Task: estimate the WC result for the (11-20) surface of Si3GeSn2 (P3m1) (4.1 Å film, hydrogen-capped).
Answer: VBM depth below vacuum 4.9 eV

Q: What does LDA give for GaS (gallium(II) sulfide) (R3m, #160)?
A: The enthalpy of formation is -0.7 eV atom⁻¹.
In the lab, GaS (P63/mmc) shows a formation enthalpy of -210 kJ/mol (298 K, thermochemical tables).

Task: estimate the HSE06@PBE result for a (001) slab of ordered Ge0.8Si0.2 (C2/m, #12) (11.0 Å film with H-terminated surfaces).
Answer: VBM depth below vacuum 5.1 eV

Task: estimate the r2SCAN result for the (100) surface of LaGeSn (I-4m2) (6.5 Å film).
Answer: E_surf 0.8 J/m^2

Task: estimate the PBEsol result for a (10-10) slab of AlN (aluminum nitride) (thickness t = 10.8 Å).
Answer: EA 3.0 eV
As measured, AlN (wurtzite, P63mc) has an electron affinity of 1.9 eV (298 K).

Q: What does r2SCAN+rVV10 give for a sheet of Bi2Sb2Se3Te3 (Cm, #8) (1L) (remark: doubtful: it includes the strain energy of another functional's geometry)?
A: The enthalpy of formation is -0.2 eV atom⁻¹.

Task: estimate the PBEsol result for a (010) slab of ordered Hf0.5Zr0.5O2 (P2_1/c, #14) (thickness t = 9.8 Å).
Answer: VBM depth below vacuum 7.7 eV

Task: estimate the PET-OMAD-S (machine-learned potential) result for Sn5GeN8 (Pm).
Answer: V/N 16 A^3/atom

Q: What does PBE give for YTiSi (yttrium titanium silicide) (P4/nmm, #129)?
A: The density of states within about 0.4 eV of the Fermi energy is 1.029 states/eV per atom, the DOS spin polarization near EF is -5.01 % and the max. atomic spin moment ms is 0.262 μ_B.

Q: What does PBE give for a sheet of SnPt2Se6 (tin platinum selenide)?
A: The VBM depth below vacuum is 5.6 eV.

Task: estimate the PBE result for ordered CGe0.5Si2.5 (Cm, #8).
Answer: density of states within about 0.2 eV of the Fermi energy 0.246 states/eV per atom

Q: What does PBE+D3 give for a neutral In interstitial in BaIn4 (I4/mmm) (25-atom cell, Ba-rich) (remark: doubtful: it includes the strain energy of another functional's geometry)?
A: The defect formation enthalpy ΔHf is 3.2 eV.

Task: estimate the HSE06@PBE result for a sheet of BiSb3Se2S4.
Answer: VBM depth below vacuum 6.1 eV

Task: estimate the r2SCAN+D3(BJ) result for Sn2Si2SSe7 (P1, #1) (remark: doubtful).
Answer: reciprocal of the direction-averaged inverse hole effective mass 0.741 m_0

Q: What does PET-OMat-S (machine-learned potential) give for In4P2AsSb (Pmm2)?
A: The bulk elastic modulus is 48 GPa.

Task: estimate the LAK result for Ge substituting for Si (8-fold site) in BaIn4Si3 (P4/mmm) (16.7% Ge).
Answer: density of states within about 0.4 eV of the Fermi energy 0.433 states/eV per atom

Task: estimate the PBE result for a (100) slab of ordered Ge0.5Si0.5O2 (P-42_1m, #113) (thickness t = 8.7 Å).
Answer: average distance from each atom to its closest neighbor 1.777 Å, separation of the film's two opposite outermost atomic planes 8.446 Å and minimum interatomic distance 1.712 Å

Task: estimate the PBEsol result for the (110) surface of zinc-blende AlAs (F-43m) (10.1 Å film).
Answer: EA 4.6 eV
As measured, AlAs (F-43m) has an electron affinity of 3.5 eV (300 K).

Q: What does LDA give for a neutral Mg vacancy in ordered Mg0.25Zn0.75O (Pmm2, #25) (-1% biaxial (001) strain, 32-atom supercell, elemental reference states) (remark: doubtful: it includes the strain energy of another functional's geometry)?
A: The defect formation enthalpy ΔHf is 8.9 eV.

Q: What does PBEsol give for hexagonal diamond silicon?
A: The V/N is 20 A^3/atom.
Experimentally, Si (Fd-3m) has a volume of 20.02 Å³/atom (298 K, diffraction).

Q: What does PBEsol give for rhombohedral perovskite lanthanum gallate?
A: The V/N is 12 A^3/atom.
Measurements on it find a volume of 11.91 Å³/atom (diffraction).

Q: What does PBE give for the (11-20) surface of Cd3ZnSe2Te2 (P3m1) (11.1 Å film)?
A: The computed min. direct gap is 1.260 eV.

Q: What does mBJ give for Ge substituting for P (site 5 of 5) in LiP5 (Pna21) (1 in 20)?
A: The computed energy separation between the highest filled and lowest empty states is 0.768 eV.

Q: What does rev-vdW-DF2 give for a sheet of Sb2Ge3O9 (P6_3/m, #176) (2L)?
A: The cleavage energy is 0.7 J/m^2.

Q: What does PBE+D3(BJ) give for a sheet of ZrSSe (P3m1) (1 layer)?
A: The cleavage energy is 0.4 J/m^2.

Task: estimate the PET-MAD-S 1.6+D3(BJ) (machine-learned potential) result for ordered SnS0.5Se1.5 (Pm, #6).
Answer: enthalpy of formation -0.5 eV atom⁻¹

Task: estimate the LDA result for CuO (copper(II) oxide) (P4_2/mmc, #131) (remark: doubtful: the average over energy may be far from the value at the Fermi level itself, and can even change the other way).
Answer: density of states within about 0.4 eV of the Fermi energy 0.574 states/eV per atom

Task: estimate the LDA result for Ge (germanium).
Answer: density of states within about 0.4 eV of the Fermi energy 0.046 states/eV per atom

Q: What does r2SCAN give for a (110) slab of GaP (gallium(III) phosphide) (thickness t = 3.8 Å)?
A: The EA is 3.7 eV.
When the (110) surface of GaP (F-43m) is measured, the electron affinity is 3.74 eV ((110) face, photoemission ionisation energy less the band gap).

Q: What does PBEsol give for a (100) slab of tetragonal rutile vanadium dioxide (thickness t = 6.8 Å) (remark: doubtful)?
A: The DOS spin polarization near EF is 76.11 %.

Task: estimate the GFN1-xTB (tight binding) result for alpha-Sn (Fd-3m).
Answer: largest normal-mode wavenumber at the simulation cell's Brillouin-zone center 214.8 cm^-1

Task: estimate the HSE06@PBE result for a (010) slab of In2GaP3 (indium gallium phosphide) (Imm2, #44) (thickness t = 18.2 Å).
Answer: computed electronic band gap 1.8 eV